First-principles data

crystal, space group, case, theory, remark, result, expt.
(10-10) trigonal TaMo3N4 surface, P-3m1, 12.3 Å slab, WC, -, "near-Fermi-level density of states (DOS, window half-width ≈ 0.2 eV) 0.456 states/eV per atom", -
(0001) trigonal Cu2Al3 surface, P-3m1, 5.0 Å slab, PW91, doubtful, "near-Fermi-level density of states (DOS, window half-width ≈ 0.2 eV) 0.407 states/eV per atom", -
(11-20) rhombohedral Al4C2Si surface, R-3m, 8.9 Å slab, DFT (PBE), -, "near-Fermi-level density of states (DOS, window half-width ≈ 0.2 eV) 0.073 states/eV per atom", -
Sr2HfRuO6, I4/m, -, DFT (PBEsol), -, "near-Fermi-level density of states (DOS, window half-width ≈ 0.2 eV) 0.268 states/eV per atom; spin polarization ratio near the Fermi energy -94.23 %; maximum site-projected spin moment 1.053 μ_B", -
(110) tetragonal TiVC2 surface, P4/mmm, 8.4 Å slab, DFT-LDA, -, "near-Fermi-level density of states (DOS, window half-width ≈ 0.2 eV) 0.319 states/eV per atom", -
tetragonal CrAu4, I4/m, -, RPBE, -, "near-Fermi-level density of states (DOS, window half-width ≈ 0.2 eV) 0.424 states/eV per atom; spin polarization ratio near the Fermi energy 20.17 %; maximum site-projected spin moment 3.999 μ_B", "ordered moment 3.2 μB (Au4X structure, for Cr, literature magnetic measurement)"
IrCuAl2, Cmme, -, r2SCAN+SOC, -, "near-Fermi-level density of states (DOS, window half-width ≈ 0.2 eV) 0.076 states/eV per atom", -
(110) orthorhombic TiGeSi surface, F222, 8.4 Å slab, r2SCAN meta-GGA, -, "near-Fermi-level density of states (DOS, window half-width ≈ 0.2 eV) 0.510 states/eV per atom", -
(110) cubic PtCdPb surface, F-43m, 6.9 Å slab, DFT (PBEsol), -, "near-Fermi-level density of states (DOS, window half-width ≈ 0.2 eV) 0.547 states/eV per atom", -
(001) body-centered cubic Mo surface, -, 7.9 Å slab, DFT (PBE), -, "near-Fermi-level density of states (DOS, window half-width ≈ 0.2 eV) 1.431 states/eV per atom", -
(111) fcc Cu surface, -, 22.6 Å slab, DFT (PBEsol), -, "near-Fermi-level density of states (DOS, window half-width ≈ 0.2 eV) 0.312 states/eV per atom", -
FeRh, -, "slab cut parallel to the (110) plane, thickness t ≈ 10 Å", revPBE, -, "near-Fermi-level density of states (DOS, window half-width ≈ 0.2 eV) 0.847 states/eV per atom; spin polarization ratio near the Fermi energy -59.21 %; maximum site-projected spin moment 3.175 μ_B", -
(111) cubic Fe surface, Fm-3m, 5.9 Å slab, DFT-LDA, -, "near-Fermi-level density of states (DOS, window half-width ≈ 0.2 eV) 1.587 states/eV per atom; maximum site-projected spin moment 0.000 μ_B", -
(010) hexagonal WTiSi2 surface, P-6m2, 5.9 Å slab, DFT (PBE), -, "near-Fermi-level density of states (DOS, window half-width ≈ 0.2 eV) 0.907 states/eV per atom", -
MnP-type NiSi, Pnma, "(100) surface, 5.2 Å film", DFT-LDA, -, "near-Fermi-level density of states (DOS, window half-width ≈ 0.2 eV) 0.709 states/eV per atom", -
trigonal ordered PtSe1.5Te0.5, P3m1, "freestanding sheet, 2-layer", PBE+D3(BJ), -, "near-Fermi-level density of states (DOS, window half-width ≈ 0.2 eV) 0.265 states/eV per atom", -
FeB-type YNi, Pnma, "(010) surface, 6.1 Å film", DFT (PBE), -, "near-Fermi-level density of states (DOS, window half-width ≈ 0.2 eV) 0.713 states/eV per atom", -
trigonal GaCCl, P-3m1, "freestanding sheet, 2-layer", DFT-LDA, -, "near-Fermi-level density of states (DOS, window half-width ≈ 0.2 eV) 0.120 states/eV per atom", -
(100) orthorhombic Fe3NiP2 surface, Pmn21, 7.0 Å slab, WC, -, "near-Fermi-level density of states (DOS, window half-width ≈ 0.2 eV) 0.815 states/eV per atom; spin polarization ratio near the Fermi energy -33.36 %; maximum site-projected spin moment 2.500 μ_B", -
(11-20) trigonal ZrTaNb2N4 surface, P3m1, 7.5 Å slab, DFT (PBEsol), -, "near-Fermi-level density of states (DOS, window half-width ≈ 0.2 eV) 0.628 states/eV per atom", -
(11-20) rhombohedral FePd surface, R-3m, 4.0 Å slab, DFT (PBEsol), -, "near-Fermi-level density of states (DOS, window half-width ≈ 0.2 eV) 0.995 states/eV per atom; spin polarization ratio near the Fermi energy -66.38 %", -
B20 MnSi, P213, "(001) surface, 6.7 Å film", DFT (PBEsol), -, "near-Fermi-level density of states (DOS, window half-width ≈ 0.2 eV) 0.602 states/eV per atom; spin polarization ratio near the Fermi energy -38.01 %; maximum site-projected spin moment 2.699 μ_B", -
L12 ScIn3, -, -, DFT (PBE), doubtful, "near-Fermi-level density of states (DOS, window half-width ≈ 0.2 eV) 0.514 states/eV per atom; mean Fermi velocity ⟨vF⟩ 5.759 10⁵ m/s", -
AuInSn2, -, "slab cut parallel to the (110) plane, thickness: approx. 7 Å, indexing: ordered cell", r2SCAN meta-GGA, doubtful, "near-Fermi-level density of states (DOS, window half-width ≈ 0.2 eV) 0.471 states/eV per atom", -
monoclinic AgCu2Al3, P2/m, -, r2SCAN meta-GGA, -, "near-Fermi-level density of states (DOS, window half-width ≈ 0.2 eV) 0.293 states/eV per atom", -
(001) rutile IrO2 surface, -, 4.7 Å slab, DFT (PBEsol), -, "near-Fermi-level density of states (DOS, window half-width ≈ 0.2 eV) 1.038 states/eV per atom", -
rhombohedral RuIr, R-3m, -, DFT (PBEsol), -, "near-Fermi-level density of states (DOS, window half-width ≈ 0.2 eV) 0.890 states/eV per atom; mean Fermi velocity ⟨vF⟩ 7.110 10⁵ m/s", -
VO2, -, "slab cut parallel to the (100) plane, approximately 11 Å thick, with S on the outermost O sites", WC, -, "near-Fermi-level density of states (DOS, window half-width ≈ 0.2 eV) 0.443 states/eV per atom; spin polarization ratio near the Fermi energy 84.95 %; maximum site-projected spin moment 1.263 μ_B", -
CoFe, -, "slab cut parallel to the (110) plane, approximately 10 Å thick, with Al on the outermost Fe sites", DFT (PBE), -, "near-Fermi-level density of states (DOS, window half-width ≈ 0.2 eV) 0.570 states/eV per atom; spin polarization ratio near the Fermi energy -28.51 %; maximum site-projected spin moment 2.733 μ_B", -
Janus PtSSe, P3m1, -, vdW-DF-C09, doubtful, "near-Fermi-level density of states (DOS, window half-width ≈ 0.2 eV) 0.163 states/eV per atom", -
WGeSi, Cmcm, -, rSCAN, doubtful, "near-Fermi-level density of states (DOS, window half-width ≈ 0.2 eV) 0.104 states/eV per atom", -
monoclinic TaMo2S5Se, Cm, "freestanding sheet, 2-layer", r2SCAN+rVV10, -, "near-Fermi-level density of states (DOS, window half-width ≈ 0.2 eV) 0.334 states/eV per atom", -